Computed values

Calculations on rhombohedral InAl4N4Sb in R3m with HSE yield a calculated bandgap energy of 0.0 eV. Calculations on CaMg2Ag2 in I4/mmm with r²SCAN yield a calculated bandgap energy of 0.0 eV. With DFT-LDA, we obtain for orthorhombic elemental phosphorus in Amm2 (+1% isotropic strain within the (001) plane) a calculated bandgap energy of 0.7 eV. In experiments on unstrained P (black phosphorus (orthorhombic), Cmce), the band gap is 0.33 eV (4.4 K, scanning tunneling spectroscopy). Calculations on CaCu2Ag2 in I4/mmm with HSE yield a calculated bandgap energy of 0.0 eV. Calculations on cubic Zr3MnO in Pm-3m with HSE yield a calculated bandgap energy of 0.0 eV. With HSE, we obtain for monoclinic Pb2SeTe in C2/m a calculated bandgap energy of 1.0 eV. As measured, PbSe0.5Te0.5 (alloy, Fm-3m) has a band gap of 0.3 eV (300 K, optical gap). With HSE, we obtain for Ga2AlSb3 in I-4m2 a calculated bandgap energy of 1.1 eV. With DFT-LDA, we obtain for Sc2GaAl2N5 in R-3m (on the lattice of Sc2InAl2N5) a calculated bandgap energy of 0.6 eV. Calculations on orthorhombic zinc metagermanate in Amm2 (under uniaxial strain of +2.4% in the [010] direction, other dimensions fixed) with HSE yield a calculated bandgap energy of 3.3 eV. With HSE06+D3(BJ), we obtain for epsilon-indium(II) selenide (+1.2% isotropic strain within the (0001) plane) a calculated bandgap energy of 0.9 eV. Experiment gives unstrained InSe (P-6m2) a band gap of 1.31 eV (4 K, near-band-edge photoluminescence peak). With r²SCAN, we obtain for BiTaO4 in Pnc2 a calculated bandgap energy of 3.7 eV. Experiment gives BiTaO4 (phase not stated) a band gap of 2.6 eV. Calculations on rhombohedral ScIn2AlN4 in R-3m (biaxially strained by +3.6% in the (0001) plane, cell otherwise fixed) with DD-PBE0 yield a calculated bandgap energy of 2.0 eV. Calculations on monoclinic Pb4Hg2S3Se3 in C2/m with r²SCAN-L yield a calculated bandgap energy of 0.0 eV. With vdW-DF, we obtain for monoclinic Cs2KCo3Se6 in C2/m (biaxially strained by +2.4% in the (100) plane, cell otherwise fixed) a calculated bandgap energy of 0.5 eV. Calculations on trigonal HfZr3Ge2N2 in P3m1 (lattice parameters set to HfZr3Sn2N2 values) with HISS yield a calculated bandgap energy of 0.0 eV. With revPBE0, we obtain for trigonal Cd2HgZn3Se6 in P3m1 (lattice parameters set to Cd2HgZn3S6 values) a calculated bandgap energy of 2.3 eV. With DD-r²SCANH, we obtain for InCdF3 in Pm-3m (on the lattice of InZnF3) a calculated bandgap energy of 4.7 eV. Calculations on orthorhombic KZn2InSe4 in I222 with GW (G₀W₀@HSE06) yield a calculated bandgap energy of 3.1 eV. With r²SCAN, we obtain for rhombohedral Zn3S2Se in R3m a calculated bandgap energy of 2.2 eV. With GGA-PBEsol, we obtain for Sc2O2Te in P-3m1 a calculated bandgap energy of 0.0 eV. With GGA-PBEsol, we obtain for tetragonal Rb2NbSeBrCl4 in I4mm a calculated bandgap energy of 1.4 eV. Calculations on Sc2ZnAl in P4/mmm (+3% biaxial strain in the (110) plane) with HSEsol yield a calculated bandgap energy of 0.0 eV. With mBEEF, we obtain for hexagonal Zr4AsC2S in P-6m2 (lattice parameters set to Zr4AsN2S values) a calculated bandgap energy of 0.0 eV. Calculations on hexagonal CrAl2 in P6/mmm with r²SCAN+SOC yield a calculated bandgap energy of 0.0 eV.